First-principles data

Task: estimate the GGA-PBEsol result for ScBN₂ [Cm, no. 8] (under biaxial strain of +2.4% in the (100) plane).
Answer: volume 9.8 Å³/atom

Task: estimate the GGA-PBEsol result for Zn2HfSnO6 [P21/c] (-3% biaxial strain in the (010) plane) (remark: doubtful).
Answer: hole effective mass (harmonic mean over directions) 2.098 m_e

Task: estimate the r²SCAN result for Ru₃Ir₅ [Amm2, no. 38] (under biaxial strain of +1.2% in the (001) plane).
Answer: strain energy 8.475 meV per atom and ⟨σ_∥⟩ (tension positive) 8.152 GPa

Q: What does DFT-LDA give for PtNi₃GeSi₃ [Pm, no. 6] (remark: doubtful: it includes the strain energy of another functional's geometry)?
A: The formation energy from the elements is -0.56 eV atom⁻¹.

Q: What does PET-OMat-S (machine-learned potential) give for PbSi₄C₅ [R3m, no. 160] (uniaxially strained by -1% along [0001])?
A: The volume is 11.8 Å³/atom.

Task: estimate the PBE0@PBE result for AsSbSTe2 [R3m] (remark: doubtful).
Answer: computed bandgap 0.96 eV

Task: estimate the r²SCAN result for α-PbO2-type SnO₂.
Answer: volume 11.9 Å³/atom
Measurements on SnO2 (P42/mnm) find a volume of 11.91 Å³/atom (diffraction).

Task: estimate the GGA-PBEsol result for TiSi [Cmmm, no. 65] (under biaxial strain of -1% in the (010) plane).
Answer: volume 14.1 Å³/atom

Q: What does CHGNet 0.3.0 (machine-learned potential) give for Al₂NP [R3m, no. 160] (under biaxial strain of +1.5% in the (0001) plane, other dimensions fixed) (remark: doubtful: it relaxed to a cell whose proportions differ from the given one's by over 8%)?
A: The lowest Γ-point phonon frequency excluding acoustic modes (imaginary reported as negative) is 120.7 1/cm.

Q: What does PET-OMat-S (machine-learned potential) give for Ta₅CrC₆ [C2/m, no. 12]?
A: The formation energy from the elements is -0.48 eV atom⁻¹.

Task: estimate the r²SCAN result for Al3PAs2 [I-4m2].
Answer: volume 22.1 Å³/atom

Q: What does GGA-PBEsol give for LaSe [Fm-3m] (on the lattice of LaS) (remark: without LO-TO splitting)?
A: The maximum zone-center phonon frequency (no LO-TO splitting) is 225 1/cm.

Q: What does GGA-PBE give for Ge₅C [P6̄2m, no. 189]?
A: The volume is 19.2 Å³/atom.

Task: estimate the GGA-PBE result for YGaO₃ [R3̄c, no. 167].
Answer: lowest Γ-point phonon frequency excluding acoustic modes (imaginary reported as negative) -127.5 1/cm

Q: What does revTPSS give for Ba₂ZrTiO₆ [Fm3̄m, no. 225] (uniaxial strain ∥ [110]: -1.5%, transverse dimensions constant)?
A: The computed bandgap is 2.48 eV.
As measured, unstrained Ba2ZrTiO6 (alloy, Pm-3m) has a band gap of 3.3 eV (diffuse reflectance).

Q: What does PET-OMAD-S (machine-learned potential) give for Rb₂AuInBr₆ [Fm3̄m, no. 225]?
A: The volume is 31.9 Å³/atom.

Task: estimate the r²SCAN result for La₂FeAlO₆ [P4/mmm, no. 123] (at 20 GPa) (remark: doubtful).
Answer: largest local spin magnetic moment μ_spin 2.095 Bohr magnetons

Task: estimate the SCAN result for Mg₅In [P6̄2m, no. 189] (remark: doubtful).
Answer: density of states N(E) averaged over approximately E_F ± 0.2 eV 0.433 states/eV per atom

Q: What does WC give for an atomically thin sheet of CdI₂ (biaxial strain ε_∥ = +2.25%)?
A: The strain energy is 5.935 meV per atom and the average in-plane stress (tensile positive) is 0.771 N/m.

Task: estimate the GGA-PBE result for In₂AlN₂As [Imm2, no. 44] (remark: doubtful: it includes the strain energy of another functional's geometry).
Answer: formation energy from the elements -0.20 eV atom⁻¹

Task: estimate the r²SCAN result for Sc₃InN₄ [C2/m, no. 12].
Answer: electron band mass 0.47 m_e

Q: What does rigid-ion Morse (force field) give for Zn2SnGeO6 [R3] (remark: without LO-TO splitting)?
A: The maximum zone-center phonon frequency (no LO-TO splitting) is 842 1/cm.

Q: What does r²SCAN give for TiVGe₂Si₂ [F222, no. 22]?
A: The formation energy from the elements is -0.33 eV atom⁻¹.

Task: estimate the GGA-PBEsol result for BaCaC₂O₆ [R3̄m, no. 166].
Answer: hole effective mass (harmonic mean over directions) 2.144 m_e, Voigt–Reuss–Hill shear modulus 20.65 GPa, E_VRH 56.05 GPa, elastic stiffness coefficient c11 130.2 GPa and elastic stiffness coefficient c12 50.86 GPa

Q: What does GGA-PBEsol give for Sb₂GeO₅ [Cmc2₁, no. 36] (remark: doubtful)?
A: The electron band mass is 1.13 m_e.

Q: What does MACE-MPA-0 (machine-learned potential) give for Cd₃In₂SiO₈ [Cm, no. 8] (under biaxial strain of +1% in the (100) plane)?
A: The strain energy is 1.220 meV per atom and the ⟨σ_∥⟩ (tension positive) is 1.415 GPa.

Task: estimate the GGA-PBE result for LiMnC₂O₆ [R32, no. 155].
Answer: density of states N(E) averaged over approximately E_F ± 0.2 eV 0.481 states/eV per atom, spin polarization near E_F 100 % and largest local spin magnetic moment μ_spin 3.849 Bohr magnetons

Q: What does PBE0@PBE give for InGa₇Te₃Se₅ [P3m1, no. 156] (applied [112̄0]–[0001] shear of +3.38%)?
A: The computed bandgap is 1.43 eV.

Q: What does TPSS give for an atomically thin sheet of Hf₂TiS₆?
A: The electron affinity χ is 5.55 eV.

Q: What does PET-OMat-S (machine-learned potential) give for ZrWN₂ [P3̄m1, no. 164]?
A: The formation energy from the elements is -0.80 eV atom⁻¹.

Task: estimate the optB88-vdW result for MgHfO₃ [P4mm, no. 99] (in the MgTiO₃ lattice) (remark: doubtful).
Answer: hole effective mass (harmonic mean over directions) 1.443 m_e

Q: What does GGA-PBE give for NaCl-type GdN (under biaxial strain of +1% in the (110) plane, other dimensions fixed)?
A: The lowest Γ-point phonon frequency excluding acoustic modes (imaginary reported as negative) is 81.44 1/cm.